Calculated properties

crystal & space group & system & method & remark & highest zone-center phonon frequency [cm⁻¹] & measured \\
\hline
Ba$_2$MnTeO$_6$ & Fm-3m, no. 225 & - & MACE-MPA-0 (machine-learned potential) & not the ground state; without LO-TO splitting & 670 & - \\
Ga7P2As3Sb2 & R3m & - & PET-OMAD-S+D3(BJ) (machine-learned potential) & without LO-TO splitting & 365 & - \\
PbCO$_2$Cl & C2/m, no. 12 & +2% isotropic strain within the (010) plane & GGA-PBEsol & without LO-TO splitting & 1627 & - \\
Cs$_2$MgZnSTe$_2$ & Cm, no. 8 & - & PET-OMAD-S (machine-learned potential) & without LO-TO splitting & 383 & - \\
AgSn$_4$ & I4/mmm, no. 139 & - & r²SCAN & without LO-TO splitting & 108 & - \\
CrNi & P4/mmm, no. 123 & - & LDA & without LO-TO splitting & 307 & - \\
YAlC & Cmcm, no. 63 & - & PET-OMat-S (machine-learned potential) & without LO-TO splitting & 580 & - \\
Ag$_3$AuSe$_2$ & R32, no. 155 & +2% axial strain along [11-20] at fixed cross-section & GGA-PBEsol & without LO-TO splitting & 198 & - \\
BaAg$_3$Ge & I4mm, no. 107 & fixed BaAg$_3$Pb cell & GGA-PBEsol & without LO-TO splitting & 144 & - \\
BaMnN$_3$ & Cmcm, no. 63 & - & SevenNet-l3i5 (machine-learned potential) & without LO-TO splitting & 1397 & - \\
ZrIr$_2$Zn & P4/mmm, no. 123 & -0.75% isotropic strain within the (110) plane & r²SCAN & without LO-TO splitting & 228 & - \\
WIr$_3$ & Pm-3m, no. 221 & - & PET-OMAD-S (machine-learned potential) & without LO-TO splitting & 159 & - \\
half-Heusler YNiBi & - & 8 GPa & GGA-PBEsol & without LO-TO splitting & 213 & - \\
Ga$_4$PAs$_2$Sb & P-4m2, no. 115 & - & GGA-PBEsol & without LO-TO splitting & 336 & - \\
cubic perovskite rubidium magnesium chloride & - & -1% isotropic strain within the (110) plane & WC & without LO-TO splitting & 308 & - \\
HgSiS & Pmn2$_1$, no. 31 & - & GGA-PBEsol & without LO-TO splitting & 370 & - \\
CdGa$_4$P$_4$S & R3m, no. 160 & - & r²SCAN & without LO-TO splitting & 384 & - \\
BaLuO$_6$I & P312, no. 149 & +2% isotropic strain within the (0001) plane & HSE & without LO-TO splitting & 707 & - \\
Sr3In2O6 & I4/mmm & - & GGA-PBEsol & without LO-TO splitting & 612 & - \\
Nb$_2$Co & I4/mcm, no. 140 & -3% isotropic strain within the (110) plane & HSE & without LO-TO splitting & 353 & - \\
Mg$_2$STe & R3m, no. 160 & - & r²SCAN & without LO-TO splitting & 374 & - \\
Ti2AuAgAl2 & P-6m2 & - & PET-OMAD-S (machine-learned potential) & without LO-TO splitting & 319 & - \\
K$_2$CuIrH$_6$ & P-3m1, no. 164 & - & MACE-MPA-0 (machine-learned potential) & without LO-TO splitting & 1886 & - \\
CsScGeBr$_6$ & P312, no. 149 & shear strain of +3% between the [11-20] and [0001] directions & GGA-PBEsol & without LO-TO splitting & 254 & - \\
GeSi$_3$ & I-42d, no. 122 & uniaxial [100] strain of -1.5% & GFN1-xTB (tight binding) & without LO-TO splitting & 442 & Si0.75Ge0.25 (diamond-type random alloy, Fd-3m): highest zone-centre phonon = 502 cm⁻¹ (film, 300 K, Raman scattering) \\
Zr$_2$As & I4/mmm, no. 139 & 8 GPa & r²SCAN & without LO-TO splitting & 288 & - \\
Cu$_2$CdSnTe$_4$ & I-42m, no. 121 & uniaxial [100] strain of +1.5% & GGA-PBEsol & without LO-TO splitting & 183 & unstrained Cu2CdSnTe4 (I-42m): highest zone-centre phonon = 196 cm⁻¹ (powder, Raman) \\
Nb$_8$Tl & Fmmm, no. 69 & - & r²SCAN & without LO-TO splitting & 225 & - \\
Sr$_2$ZrNbO$_6$ & Pm, no. 6 & fixed Sr$_2$ZrTiO$_6$ cell & GGA-PBEsol & without LO-TO splitting & 758 & - \\
CaZnO$_2$ & P-4m2, no. 115 & - & GGA-PBEsol & without LO-TO splitting & 481 & - \\
BiSAt & P2$_1$/m, no. 11 & - & r²SCAN & without LO-TO splitting & 250 & - \\
TiSiC$_2$ & P-4m2, no. 115 & - & LDA & without LO-TO splitting & 775 & - \\